## intermetallic MgRhBe (#62)
PBE results
cell volume per atom: 13.7 Å3/atom

## Li3TlO2 (lithium thallium oxide) (#11)
r2SCANh results
cell volume per atom: 12.0 Å3/atom

## TlCdBr3 (Pnma)
r2SCAN+rVV10 results
cell volume per atom: 29.4 Å3/atom
measured: volume 29.86 Å³/atom (diffraction)

## Tl3TcO5 (thallium technetium oxide) (#148)
r2SCAN results
cell volume per atom: 21.7 Å3/atom

## Li2NaB2O4F (#38)
r2SCAN results
cell volume per atom: 10.1 Å3/atom

## Y5P4 (yttrium phosphide) (#166), nonmagnetic calculation
r2SCAN results
cell volume per atom: 24.7 Å3/atom

## calcium ferrite (#174)
r2SCAN+U results
cell volume per atom: 10.8 Å3/atom

## CrVO3 (chromium vanadium oxide) (#148)
r2SCAN+rVV10 results
cell volume per atom: 9.7 Å3/atom

## TiVBr4 (titanium vanadium bromide) (#10)
r2SCAN+U+rVV10 results
cell volume per atom: 26.4 Å3/atom

## TlMnF4 (thallium manganese fluoride) (#15)
r2SCAN+U results
cell volume per atom: 15.1 Å3/atom

## TiFe2P (titanium iron phosphide) (#225)
r2SCAN results
cell volume per atom: 11.2 Å3/atom

## CsSrInTe3 (cesium strontium indium telluride) (#63)
PBE results
cell volume per atom: 44.4 Å3/atom

## intermetallic Th3Al4 (#71)
r2SCAN results
cell volume per atom: 25.6 Å3/atom

## Ta4FeNiB4 (tantalum iron nickel boride) (#128)
r2SCAN results
cell volume per atom: 11.2 Å3/atom

## CdZnTe2 (cadmium zinc telluride) (#115)
r2SCAN results
cell volume per atom: 31.8 Å3/atom

## lithium bicarbonate (#9)
HSE06 results
cell volume per atom: 9.8 Å3/atom

## LiBaBr3 (lithium barium bromide) (#190)
r2SCAN results
cell volume per atom: 28.5 Å3/atom

## Bi7Se9Br3 (#143)
r2SCAN+rVV10 results
cell volume per atom: 30.9 Å3/atom

## Cs3V7O16 (cesium vanadium oxide) (#1)
r2SCAN+U results
cell volume per atom: 15.7 Å3/atom

## NiPdAs (nickel palladium arsenide) (#189)
r2SCAN+rVV10 results
cell volume per atom: 13.6 Å3/atom

## MoCr2C2 (molybdenum chromium carbide) (#63), nonmagnetic calculation
r2SCAN results
cell volume per atom: 9.7 Å3/atom

## Ag3BiCl6 (silver bismuth chloride) (#12)
r2SCAN results
cell volume per atom: 25.5 Å3/atom

## Ti9O11 (P1)
r2SCAN+U results
cell volume per atom: 11.0 Å3/atom

## intermetallic NaPd (#194)
r2SCAN results
cell volume per atom: 19.3 Å3/atom